First-principles data

At the rev-vdW-DF2 level, Ge2As2Te5 [No. 164] (+2.4% (0001) biaxial strain) shows a strain normal to the (0001) plane of -2.581 %.
At the TPSS level, VTi2WS8 [No. 35] (+1.2% (001) biaxial strain) shows a density of states within about 0.4 eV of the Fermi level of 0.615 states/eV per atom.
At the PET-MAD-S 1.6 (machine-learned potential) level, AlCo [No. 198] (+4.5% (111) biaxial strain, out-of-plane dimension fixed) shows an energy relative to the unstrained cell of 53.22 meV/atom and a mean in-plane stress, positive in tension of 14.62 GPa.
At the HSEsol level, a sheet of CrSe2 shows a largest spin moment on one atom of 3.001 μB.
According to MACE-MPA-0 (machine-learned potential), NbTaYLaO8 [No. 3] has a shear modulus (Hill average) of 56.80 GPa, a Young's modulus (Hill average) of 148.9 GPa, a Poisson's ratio (Hill average) of 0.311, a longitudinal speed of sound in a polycrystal of 5.648 km/s, a transverse speed of sound in a polycrystal of 2.960 km/s and an elastic Debye temperature of 414.6 K.
At the DFT (PBEsol) level, SnC [No. 186] shows a volume of 15.9 Å³/atom.
At the DFT-LDA level, P3Se2S [No. 164] (remark: doubtful) shows a density of states within about 0.2 eV of the Fermi level of 0.517 states/eV per atom.
According to DFT (r2SCAN), ordered Cd0.75Zn0.25Te [No. 8] has a lattice constant a of 16.90 Å, a lattice constant b of 4.547 Å, a lattice constant c of 7.882 Å, a density of 5.652 g/cm³, a mean distance to the nearest neighbour of 2.746 Å and a β of the conventional cell of 117.7 °.
At the DFT-LDA level, BaS [No. 194] (optimized from the NiAs prototype) shows a calculated smallest direct gap of 2.161 eV. In experiments on BaS (NaCl structure, Fm-3m), the smallest direct gap is 3.94 eV (2 K, at X).
At the HSE06@PBE level, GeO2 [C2221] (+1% biaxial strain in the (001) plane) shows a calculated band gap of 5.33 eV. Experiment gives unstrained GeO2 (rutile, P42/mnm) a band gap of 4.68 eV.
According to DFT (PBE), Tb5FeSb9 [P4/n] has a lattice constant a of 9.698 Å and a lattice constant c of 8.658 Å.
According to SCAN, KAs4O6I [No. 191] (+1% (0001) biaxial strain) has a mean electron mass of 0.37 m_e.
At the HSE06@PBE level, SnSSe [No. 12] (uniaxial strain ∥ [010]: -2.25%, transverse dimensions constant) shows a calculated smallest direct gap of 1.691 eV.
According to MACE-MPA-0 (machine-learned potential), ordered Si0.5Ge0.5 [No. 8] (under 1 GPa pressure) (remark: without LO-TO splitting) has a top optical phonon of 411 cm-1. Experiment gives Si0.5Ge0.5 (diamond-type random alloy, Fd-3m) a highest zone-centre phonon of 490 cm⁻¹ (film, 300 K, Raman scattering).
According to PET-OMAD-S (machine-learned potential), FeNi2O4 [Fd-3m] (+0.8% biaxial strain in the (001) plane) has a volume of 9.1 Å³/atom.
According to DFT-LDA, Al4PAs2Sb [No. 160] has a calculated smallest direct gap of 0.749 eV.